First-principles data

trigonal La3CuAl3Si2 (P31m), neutral copper self-interstitial, simulation box of 27 atoms | HSE03 | electronic density of states near the Fermi level (within about 0.4 eV): 0.331 states/eV per atom
tetragonal Hf2Fe2IrRhIn2 (P-4m2) | r²SCAN | unit-cell parameter a: 4.475 angstrom | c-axis lattice parameter: 6.333 angstrom | density ρ: 13.01 g cm⁻³ | mean nearest-neighbour (NN) spacing: 2.733 angstrom | average distance from In to its 8 nearest neighbors: 2.741 angstrom
monoclinic ScZr2Au6 (C2/m) | PET-MAD-S 1.6 (machine-learned potential) | enthalpy of formation: -0.66 eV per atom
orthorhombic Fe3CoNi2Ge3 (Amm2) | PBEsol | enthalpy of formation: -0.16 eV per atom
Ta2NbCo9 (R-3m) | PBEsol | volume: 11.5 Å³/atom
orthorhombic BaSr2CaS4 (Cmmm) | PBEsol | VRH shear modulus G: 32.74 GPa | polycrystalline Young's modulus (Hill): 81.44 GPa | mixing enthalpy with respect to Cmmm Sr3CaS4 and Cmmm Ba3CaS4: -2.279 meV/atom | Poisson's ratio (Voigt–Reuss–Hill average): 0.244 | polycrystalline P-wave velocity: 5.087 km s⁻¹ | aggregate shear-wave velocity V_S: 2.961 km s⁻¹
tetragonal Ti3Ta2NbRu6 (I4mm), neutral tantalum on the titanium site (site 2 of 3), simulation box of 24 atoms | r²SCAN | electronic density of states near the Fermi level (within about 0.4 eV): 1.110 states/eV per atom
trigonal Y2HfP3 (P-3m1), yttrium-site titanium, sublattice concentration 1/8 | PBEsol | unit-cell parameter a: 3.807 angstrom | c-axis lattice parameter: 9.382 angstrom | average of the 6 shortest interatomic distances from the doping site: 2.610 angstrom | relative change in volume per atom: -2.853 %
hexagonal BaFe2Al9 (P6/mmm), neutral aluminum vacancy (10-fold site), 24-site supercell, all Δμ = 0 relative to the elemental phases | MACE-MPA-0 (machine-learned potential) | energy of formation: 1.78 eV
tetragonal Ca2MgZn4Al3 (P-4m2) | r2SCAN+D3(BJ)-ATM | electronic density of states near the Fermi level (within about 0.4 eV): 0.402 states/eV per atom
GeI2 (P-3m1), sheet, 4 layers | HSE06 | ionization potential (IP): 6.21 eV
tetragonal Sc4TiIn5 (P4/mmm) | r²SCAN | enthalpy of formation: -0.50 eV per atom
monoclinic RbCo3O6 (C2/m) | r²SCAN | electronic density of states near the Fermi level (within about 0.2 eV): 0.486 states/eV per atom | spin polarization near E_F: -99.74 % | VRH shear modulus G: 27.15 GPa | polycrystalline Young's modulus (Hill): 72.54 GPa | maximum local spin moment: 0.551 μ_B | Poisson's ratio (Voigt–Reuss–Hill average): 0.336
Pt3Ag5 (R-3m), Au substituting for Ag (site 1 of 3), 1 in 20 | r2SCAN+D3(BJ) | energy of substitution: 0.00 eV
tetragonal Zr4TiN5 (I4/m), (110) facet, film 5.0 angstroms in thickness | PBEsol | γ_surf: 2.42 J m-2
tetragonal AgZnPS4 (I-4), phosphorus-site arsenic, sublattice concentration 1/5 | HSE06 (remark: doubtful: it includes the strain energy of another functional's geometry) | energy of substitution: 1.01 eV
cubic Y2Pd6B (Fm-3m), neutral boron vacancy, simulation box of 36 atoms | r2SCAN-L | electronic density of states near the Fermi level (within about 0.4 eV): 0.280 states/eV per atom
monoclinic Ti2Mo3Si4 (P21/c), silicon-site bismuth (next to 4 Mo, 1 Si and 4 Ti), sublattice concentration 1/16 | HSE06 | electronic density of states near the Fermi level (within about 0.4 eV): 0.480 states/eV per atom
tetragonal VIr, vanadium-site molybdenum, sublattice concentration 1/16 | r²SCAN | energy of substitution: 0.54 eV
monoclinic HfSnSe2Te2 (C2/m), (100) facet, film 12.5 angstroms in thickness | LDA | electronic density of states near the Fermi level (within about 0.2 eV): 0.408 states/eV per atom
tetragonal Ba3LaAg4 (P4/mmm), neutral lanthanum self-interstitial, simulation box of 32 atoms | r²SCAN | maximum displacement of a host atom from its unrelaxed position: 1.284 angstrom
monoclinic HfTi2VSe8 (P2/m) | rVV10 | volume: 22.9 Å³/atom
Rb2TeBr4I2 (I4/m) | PET-MAD-S 1.6+D3(BJ) (machine-learned potential) | elastic constant C44: 5.25 GPa | Poisson's ratio (Voigt–Reuss–Hill average): 0.338 | polycrystalline P-wave velocity: 2.133 km s⁻¹ | aggregate shear-wave velocity V_S: 1.055 km s⁻¹ | θ_D^el: 105.7 K
monoclinic RhAu3Cu4 (C2/m), (100) facet, film 6.0 angstroms in thickness | PBEsol | work function Φ: 5.08 eV
tetragonal Sc5PdNi4 (P4/mmm), neutral nickel vacancy (site 2 of 2), simulation box of 40 atoms | EV93 | electronic density of states near the Fermi level (within about 0.4 eV): 0.720 states/eV per atom
orthorhombic LaAuS2 (Pmma), neutral gold on the lanthanum site, 32-site supercell, all Δμ = 0 relative to the elemental phases | r²SCAN | energy of formation: 7.88 eV
tetragonal CsCu4Se3 (P4/mmm) | r²SCAN | unit-cell parameter a: 4.073 angstrom | c-axis lattice parameter: 10.19 angstrom; vs observed: a = 4.09, c = 10.07 Å
MgRhZn, (001) film, about 14 Å thick (on the ordered crystal's own axes), with Cd for the outermost Mg | HSE06 | computed bandgap energy: 0.00 eV
MgNb4O10 (P1), Ti substituting for Nb (site 4 of 4), 1 in 8 | r²SCAN | energy of substitution: -1.16 eV
triclinic Y6As2PS3 (P-1), sulfur-site bromine (site 2 of 2), sublattice concentration 1/9 | r2SCAN+D3(BJ)-ATM | energy of substitution: 2.09 eV
tetragonal CrPdAg2 (P4/mmm) | LDA | total magnetic moment per atom: 1.07 μ_B/atom
orthorhombic germania (GeO2) (Pnma), germanium-site indium, sublattice concentration 1/8 | PBEsol | energy of substitution: 2.99 eV